First-principles data

Calculations on Zr4CN2O in P2/m with DFT (LDA) yield a cell volume per atom of 12 Å3/atom.

With SevenNet-0 (machine-learned potential), we obtain for B3 calcium oxide a cell volume per atom of 18 Å3/atom. As measured, CaO (Fm-3m) has a volume of 13.94 Å³/atom (298 K, diffraction).

With DFT (r2SCAN), we obtain for C4HfTi4 in I4/m a cell volume per atom of 12 Å3/atom.

With DFT-PBEsol, we obtain for GaSbO4 (gallium antimonate) in F-43m (remark: doubtful: two programs disagree under PBEsol) a cell volume per atom of 25 Å3/atom.